DFT results

Q: What does r2SCAN-L give for La2Ni2SnSiAs2 in P4mm?
A: The formation energy per atom is -0.9 eV/atom.

Q: What does LDA (VWN) give for Fe5Pd6Ge in Immm?
A: The net magnetic moment μ is 1.3 μ_B/atom.

Q: What does N12 give for MgIr2O6 in P42/mnm?
A: The average volume per atom is 10 Å³/atom.

Q: What does TM give for Cr3Pd in Pm-3n?
A: The formation energy per atom is 0.3 eV/atom.

Q: What does PBEsol+D3(BJ) give for ZnTe in P6422?
A: The formation energy per atom is -0.2 eV/atom.
When ZnTe (F-43m) is measured, the formation enthalpy is -119.2 kJ/mol (experimental value from handbooks).

Q: What does GGA-PBEsol give for COSe in R3m?
A: The calculated bandgap energy is 3.9 eV.

Q: What does PET-OMat-S+D3(BJ) (machine-learned potential) give for C7H8Se in P21 (remark: doubtful: it relaxed to a cell whose proportions differ from the given one's by over 8%)?
A: The average volume per atom is 11 Å³/atom.

Task: estimate the HSE result for BaSrScNbO6 in R3.
Answer: calculated min. direct gap 4.462 eV

Q: What does DFT-LDA give for NiMn2TiO6 in R3?
A: The maximum local spin moment is 3.745 μ_B.

Q: What does HSE give for Lu3O in P6322?
A: The average volume per atom is 22 Å³/atom.

Q: What does SevenNet-l3i5+D3(BJ) (machine-learned potential) give for AlGaTe2 in Cm?
A: The average volume per atom is 31 Å³/atom.

Task: estimate the PBEsol+D3(BJ) result for gray As in R-3m (-1.2% (0001) biaxial strain) (remark: doubtful: it relaxed to a cell whose proportions differ from the given one's by over 8%).
Answer: energy difference ΔE with respect to the unstrained lattice 3.331 meV per atom and average in-plane stress (σxx + σyy)/2 (tensile > 0) -2.015 GPa

Q: What does HSE give for SrPdP in P63/mmc (remark: doubtful: it includes the strain energy of another functional's geometry)?
A: The formation energy per atom is -1.1 eV/atom.

Task: estimate the r²SCAN result for Sc4S in Cmce.
Answer: formation energy per atom -0.8 eV/atom

Q: What does PET-OMat-S (machine-learned potential) give for SrAu2B2 in Fddd (remark: doubtful: it relaxed to a cell whose proportions differ from the given one's by over 8%)?
A: The formation energy per atom is 0.1 eV/atom.

Q: What does r²SCAN give for Ge3Si7 in Cm?
A: The calculated bandgap energy is 0.7 eV.
In experiments on Si0.7Ge0.3 (alloy, amorphous), the optical gap is 1.5 eV (film, hydrogenated (a-SiGe:H), Tauc plot).

Q: What does HSE06+D3(BJ) give for TiPt3S3Te4Se in Cm?
A: The calculated bandgap energy is 0.0 eV.

Q: What does GGA-PBEsol give for RbKMg2BiSb in Aem2?
A: The density ρ is 4.194 g/cc, the mean nearest-neighbour (NN) spacing is 3.176 Å, the unit-cell edge length a is 9.752 Å, the length of lattice vector b is 9.711 Å and the unit cell dimension c is 16.86 Å.

Q: What does rev-vdW-DF2 give for Sn2VSe5Te in P3m1?
A: The formation energy per atom is -0.3 eV/atom.

Task: estimate the DFT-LDA result for GaSCl in Amm2 (+0.75% (001) biaxial strain).
Answer: conduction-band effective mass 0.35 m₀

Task: estimate the optB86b-vdW result for YCuS2 in P3m1 (remark: doubtful: it includes the strain energy of another functional's geometry).
Answer: formation energy per atom -1.5 eV/atom

Q: What does HSE give for SrPbLa2CoTe2O12 in R3 (same cell size and shape as BaSrLa2CoTe2O12)?
A: The calculated bandgap energy is 3.8 eV.

Task: estimate the SCAN result for InAlAsSb in P4/mmm.
Answer: average volume per atom 23 Å³/atom

Task: estimate the DFT-LDA result for KRuO3 in R-3 (+3% (0001) biaxial strain) (remark: doubtful: the average over energy may be far from the value at the Fermi level itself, and can even change the other way).
Answer: electronic density of states near the Fermi level (within about 0.2 eV) 0.541 states/eV per atom